Simulation summary

Zr2Mo2CN3 (Imm2, No. 44); PBEsol; formation energy -0.84 eV/atom
Zr6FeHg5 (Immm); PBEsol; DOS near EF (about ±0.4 eV) 0.806 states/eV per atom
ZrIr8 (I4/mmm, No. 139); SG4; DOS near EF (about ±0.2 eV) 1.091 states/eV per atom
wurtzite CdSe (P63mc, No. 186), [11-20], [0001] shear strain component = +4.5%; r2SCAN; direction-averaged hole mass mh (harmonic mean) 0.278 m_e; strain-induced change in total energy 2.345 meV/atom; shearing stress (τ) 0.578 GPa [measured: unstrained CdSe (P63mc): hole mass 0.6 m_e]
Au2CdGeS4 (Pmn21, No. 31), +1.6% biaxial (100) strain at constant perpendicular cell length; PBEsol; strain-induced change in total energy 2.152 meV/atom; ⟨σ∥⟩ (tension positive) 1.032 GPa
YMn3Ni2 (P6/mmm, No. 191); PBEsol (remark: not the ground state); mass density 7.761 g/cc; mean nearest-neighbour distance 2.460 angstrom; length of lattice vector a 4.740 angstrom; unit-cell edge length c 4.081 angstrom; mean distance between the manganese site and the 8 closest atoms 2.413 angstrom
In4GaP3As2 (Imm2, No. 44), +2% biaxial (001) strain at constant perpendicular cell length; HSE06; theoretical Eg 0.77 eV
Ge2H6Zn (P21/c, No. 14); PET-OMAD-S+D3(BJ) (machine-learned potential); cell volume per atom 11.5 Å³/atom
V2WRe2 (R-3m, No. 166); PET-OMat-S (machine-learned potential); cell volume per atom 14.5 Å³/atom
Mn8Ru3Pd (P4/mmm); PBEsol (remark: doubtful; without LO-TO splitting); highest Γ-point phonon frequency 285 1/cm
Al7P6Sb (R3m, No. 160); r2SCAN; cell volume per atom 21.6 Å³/atom
CoNiCl6 (R3m, No. 160); MACE-MPA-0 (machine-learned potential) (remark: doubtful: it includes the strain energy of another functional's geometry); ΔE vs. P-31m order -2.096 meV/atom
MoMnOsZn (F-43m, No. 216); PBEsol; cell volume per atom 13.4 Å³/atom
CuInTe2 (Pmn21), -1.5% biaxial strain in the (001) plane; HSE06; theoretical Eg 0.37 eV [measured: unstrained CuInTe2 (chalcopyrite, I-42d): band gap 0.95 eV (298 K)]
BAl3P4 (Amm2, No. 38); HSE06; average electron effective mass 0.49 m_e
Hg2SiTe4 (I-42m); r2SCAN+D4; theoretical smallest valence-to-conduction band gap at the same k-point 1.049 eV
Hf3TaAl2C2 (P-3m1), P-3m1 order with 17% unlike pairs; PET-OMAD-S (machine-learned potential); formation energy -0.69 eV/atom
NaAlS2 (R3m, No. 160); PBEsol; static dielectric constant κ 10.3
chalcopyrite MgSiAs2 (I-42d), +1.5% shear strain between [100] and [001]; r2SCAN; theoretical Eg 1.51 eV [measured: unstrained MgSiAs2 (I-42d): optical gap 1.83 eV (at an unstated temperature)]
CaPbAl2O5 (Cm, No. 8); PBEsol; formation energy -2.62 eV/atom
NaBeAs (P63/mmc, No. 194), biaxial ε∥ = -2%, (10-10) plane; LDA; strain-induced change in total energy 5.469 meV/atom; ⟨σ∥⟩ (tension positive) -2.578 GPa
NbCo2B4 (Immm, No. 71), lattice parameters set to CrCo2B4 values; HISS; DOS near EF (about ±0.2 eV) 0.161 states/eV per atom
NiSbSn (R-3m, No. 166), biaxial ε∥ = -1%, (0001) plane; PBEsol; cell volume per atom 20.4 Å³/atom
Fe4Co3PdB4 (Amm2, No. 38), [100], [010] shear strain component = +3.6%; PBEsol; net spin moment 0.82 μ_B/atom